{"formula": "La8SnBi5", "sg": "I-4", "xc": "r²SCAN", "E_f [eV per atom]": -1.09}
{"formula": "Mg7MoO4(O2)6", "sg": "#1", "xc": "r²SCAN", "E_f [eV per atom]": -1.79}
{"formula": "ScMg2Au3", "sg": "#164", "xc": "r²SCAN", "E_f [eV per atom]": -0.72}
{"formula": "Be2Ge2As3P", "sg": "#5", "xc": "HSE", "E_f [eV per atom]": -0.27}
{"formula": "ZrOsGe", "sg": "P-62m", "xc": "r²SCAN", "E_f [eV per atom]": -0.69}
{"formula": "YIr3", "sg": "R-3m", "xc": "r²SCAN", "E_f [eV per atom]": -0.64}
{"formula": "ZrTiTe4", "sg": "P2/m", "xc": "optB86b-vdW", "E_f [eV per atom]": -0.79}
{"formula": "SrPtSi", "sg": "P213", "xc": "r²SCAN", "E_f [eV per atom]": -1.09}
{"formula": "Hf2Cu2In", "sg": "#136", "xc": "r2SCAN+rVV10", "E_f [eV per atom]": -0.29}
{"formula": "FeCuSn", "sg": "#129", "xc": "r²SCAN", "E_f [eV per atom]": 0.10}
{"formula": "ZnGa2GeN4", "sg": "I-42m", "xc": "r²SCAN", "E_f [eV per atom]": -0.47}
{"formula": "Ni5SiB", "sg": "#9", "xc": "r²SCAN", "E_f [eV per atom]": -0.30}
{"formula": "Sc5VRu6", "sg": "Cmmm", "xc": "r²SCAN", "E_f [eV per atom]": -0.56}
{"formula": "Mg2CdSe3", "sg": "#9", "xc": "r²SCAN", "E_f [eV per atom]": -1.24}
{"formula": "ThGa2", "sg": "#191", "xc": "r2SCAN+rVV10", "E_f [eV per atom]": -0.74, "lab value": "ThGa2 (I41/amd): formation enthalpy = -165.3 kJ/mol (298.15 K, high-temperature gallium solution calorimetry)"}
{"formula": "Ni16Ti7SbO32", "sg": "#215", "xc": "GGA-PBEsol", "E_f [eV per atom]": -1.58}
{"formula": "Mn3Fe", "sg": "Immm", "xc": "r²SCAN", "E_f [eV per atom]": 0.05}
{"formula": "K2U7O22", "sg": "Pbam", "xc": "r²SCAN", "E_f [eV per atom]": -3.17}
{"formula": "Fe2Be", "sg": "#139", "xc": "r²SCAN", "E_f [eV per atom]": 0.00}
{"formula": "NeY3Ni19B10", "sg": "#12", "case": "nonmagnetic calculation", "xc": "r²SCAN", "E_f [eV per atom]": -0.29}
{"formula": "InWO4", "sg": "#13", "xc": "r²SCAN", "E_f [eV per atom]": -2.05}
{"formula": "Li2MgTiO4", "sg": "#121", "xc": "HSE", "E_f [eV per atom]": -2.71}
{"formula": "BaSnSb2", "sg": "P21/m", "xc": "r2SCAN+rVV10", "E_f [eV per atom]": -0.67}
{"formula": "Ga27As25N2", "sg": "P1", "xc": "HSE", "E_f [eV per atom]": -0.40}